Calculated properties

Cd3GeO4 (Cm) / rev-vdW-DF2 / electronic density of states near the Fermi level (within about 0.2 eV): 0.190 states/eV per atom
HfTiO4 (Pmmm), -0.75% uniaxial strain along [010] / PET-OMat-S (machine-learned potential) / E_strained − E_unstrained: 0.805 meV per atom / σ_uniaxial (tensile > 0): -2.925 GPa
CsCl-type RhMg / GGA-PBEsol / electronic density of states near the Fermi level (within about 0.2 eV): 0.636 states/eV per atom
Ga3Al3As5Sb (P3m1) / PET-OMat-S (machine-learned potential) / Voigt–Reuss–Hill shear modulus: 37.89 GPa / Young's modulus (Voigt–Reuss–Hill average): 94.06 GPa / elastic constant C11: 117.4 GPa / elastic constant C12: 36.13 GPa / elastic constant C13: 28.34 GPa / elastic constant C33: 125.2 GPa
Ga3As2N, 2D form, on the lattice of Ga3P2N / r²SCAN / calculated lowest direct bandgap: 1.264 eV
TaW6Mo (P2/m) / GGA-PBE / formation enthalpy: -0.04 eV/atom
SnReS3Se (P3m1) / HSEsol / maximum local spin moment: 2.025 Bohr magnetons
Ba2Fe2OS2F2 (I4/mmm) / vdW-DF-C09 / total magnetic moment per atom: 0.85 Bohr magnetons per atom
HfTaC2 (P4/mmm), on the lattice of VTaC2 / GGA-PBEsol / electronic density of states near the Fermi level (within about 0.2 eV): 0.244 states/eV per atom / mean Fermi velocity ⟨vF⟩: 8.358 10⁵ m/s / Voigt–Reuss–Hill shear modulus: 304.9 GPa / Young's modulus (Voigt–Reuss–Hill average): 763.7 GPa / elastic constant C11: 886.8 GPa / elastic constant C12: 456.6 GPa; vs measured: unstrained HfTaC2 (alloy, Fm-3m): Young's modulus = 559.3 GPa
Ge2As2Te5 (P-3m1) / r²SCAN (remark: doubtful: the gap is so narrow that the bands may be inverted) / average electron effective mass: 0.08 mₑ
PtS2 (Pnnm) / LAK (remark: doubtful: it includes the strain energy of another functional's geometry) / formation enthalpy: -0.18 eV/atom; vs measured: PtS2 (P-3m1): formation enthalpy = -108.8 kJ/mol
Zr3W3C5 (Cm) / MACE-MPA-0 (machine-learned potential) / bulk modulus B: 246 GPa
SnWO5 (I4mm) / SCAN / calculated lowest direct bandgap: 2.745 eV
AlCu (P-1), -2% uniaxial strain along [001] / EAM (force field) / atomic volume: 13.3 Å^3/atom; vs measured: unstrained AlCu (C2/m): volume = 14.03 Å³/atom (diffraction)
Al3P2Sb (P3m1) / GGA-PBE (remark: doubtful) / one-third of the trace of the high-frequency dielectric tensor: 9.609 / orientationally averaged refractive index in the long-wavelength limit: 3.100
Mg3PbF8 (Pm-3m) / SevenNet-0 (machine-learned potential) / wavenumber of the lowest-lying optical phonon at the Brillouin zone centre (negative if imaginary): -193.2 1/cm